Calculations on Ga7Cs (#166) with MS2 yield a density of electronic states g(E) within roughly 0.4 eV on either side of the Fermi level of 0.149 states/eV per atom.
Calculations on R8 elemental silicon (#148) (at 2.5 GPa) with SCC-DFTB (tight binding) (remark: without LO-TO splitting) yield a highest-frequency Γ mode without LO–TO splitting of 494 cm-1. As measured, Si (Fd-3m) at ambient pressure has a highest zone-centre phonon of 520 cm⁻¹ (Raman scattering).
Calculations on ordered SnZr0.5Ti0.5O3 (#38) with r²SCAN yield a volume of 13.8 Å^3/atom.
Calculations on SnTh2 (#140) with PBEsol yield a volume of 30.0 Å^3/atom.
Calculations on ordered CGe0.5Si0.5 (#12) (at 6 GPa) with PBEsol yield a density of electronic states g(E) within roughly 0.2 eV on either side of the Fermi level of 0.154 states/eV per atom.
With MACE-MPA-0 (machine-learned potential), we obtain for CV2 (#164) (+0.75% biaxial strain in the (0001) plane) a volume of 11.0 Å^3/atom. In the lab, unstrained CV2 (Pbcn) shows a volume of 10.99 Å³/atom (diffraction).
Calculations on LaH2F (#191) (+0.8% uniaxial strain along [11-20]) with WC yield an E(ε) − E(0) of 0.267 meV/atom and a uniaxial tensile stress (negative in compression) of 0.796 GPa.
With PBE, we obtain for Cu7Co2P3 (#165) a computed k-mesh bandgap (can be wider than the actual bandgap, values under 0.1 eV given as 0) of 0.00 eV.
Calculations on LuF3 (P-3c1) (+3.6% uniaxial strain along [0001]) with HSE06@PBE yield a computed smallest valence-to-conduction band gap at the same k-point of 10.63 eV.
With PET-OMAD-S (machine-learned potential), we obtain for InZn2AuSe4 (#121) an E_form of -0.45 eV atom⁻¹.
With PBEsol, we obtain for ZnZrSi (#189) a volume of 16.1 Å^3/atom.
With MACE-MPA-0 (machine-learned potential), we obtain for PtPd (#74) an E_form of -0.04 eV atom⁻¹.
With PBEsol, we obtain for rutile iridium dioxide an E_form of -0.89 eV atom⁻¹. Experiment gives it a formation enthalpy of -242.7 kJ/mol, or -0.8385 eV/atom (298.15 K).
Calculations on NiSb3 (#204) with PBEsol yield an E_form of -0.15 eV atom⁻¹.
With PBE+D3(BJ), we obtain for W2S3Se (R3m) a volume of 18.0 Å^3/atom.
With r²SCAN, we obtain for In5NAs4 (R3m) a cell parameter a of 4.172 angstrom, a lattice constant c of 51.27 angstrom, a mass per unit volume of 5.723 g cm⁻³, a mean distance to the closest neighbouring atom of 2.497 angstrom, a d_min(In–first shell) of 2.164 angstrom and a distance from In to its farthest first-shell neighbor of 2.642 angstrom.
Calculations on MgTi4O8 (R-3m) (+1.5% biaxial strain in the (0001) plane) with MACE-MPA-0 (machine-learned potential) yield a volume of 11.8 Å^3/atom.
Calculations on C14 Al2Hf (-1.6% biaxial strain in the (0001) plane) with PBEsol yield a volume of 16.5 Å^3/atom.
With PET-MAD-S 1.6 (machine-learned potential), we obtain for ordered TiSi0.5Ge0.5 (#47) (remark: without LO-TO splitting) a highest-frequency Γ mode without LO–TO splitting of 376 cm-1.
With LDA, we obtain for Cs2Rb2PCl (#166) an E_form of -0.84 eV atom⁻¹.
With PBE, we obtain for SnHf3O8 (#115) (at 12 GPa) a computed Eg of 2.76 eV.
Calculations on alpha-quartz silicon dioxide (#154) with PBE yield a computed smallest valence-to-conduction band gap at the same k-point of 5.968 eV. Experiment gives SiO2 (P42/mnm) an optical gap of 8.75 eV (single crystal, 290 K, optical absorption threshold).
Calculations on ZrHfN (#65) (at 16 GPa) with MACE-MPA-0 (machine-learned potential) yield a volume of 14.8 Å^3/atom.
With PBE, we obtain for TaInAs (C2) a volume of 20.1 Å^3/atom.
With PBE, we obtain for RuPdCoFe (#47) (on the lattice of FeCoPdNi) a density of electronic states g(E) within roughly 0.2 eV on either side of the Fermi level of 1.141 states/eV per atom, an average vF of 3.186 10⁵ m/s, a near-EF spin polarization of 14.99 % and a largest local spin magnetic moment μ_spin of 2.355 Bohr magnetons.
Calculations on rutile hafnium dioxide (#136) (-0.8% biaxial strain in the (001) plane) with CHGNet 0.3.0 (machine-learned potential) yield an E(ε) − E(0) of 1.612 meV/atom and a direction-averaged in-plane stress σip (positive for tension) of -2.531 GPa.
With SCAN, we obtain for SrCaS2 (R-3m) a volume of 25.2 Å^3/atom.
With PBEsol, we obtain for YNbPt2 (Amm2) a volume of 18.8 Å^3/atom.
With PET-OMat-S (machine-learned potential), we obtain for AgAuMg6 (#123) (remark: without LO-TO splitting) a highest-frequency Γ mode without LO–TO splitting of 296 cm-1.
With PBE+U, we obtain for Co2Ba3Si4O14 (#5) a net magnetization of 0.26 Bohr magnetons per atom.
Calculations on NaHSeO4 (sodium biselenate) (#14) (+2.4% uniaxial strain along [001]) with PBE yield an E(ε) − E(0) of 0.509 meV/atom and a uniaxial tensile stress (negative in compression) of 0.554 GPa.
Calculations on 2H-tungsten telluride (+2.4% biaxial strain in the (0001) plane) with rev-vdW-DF2 yield a strain perpendicular to the (0001) plane of -1.190 %.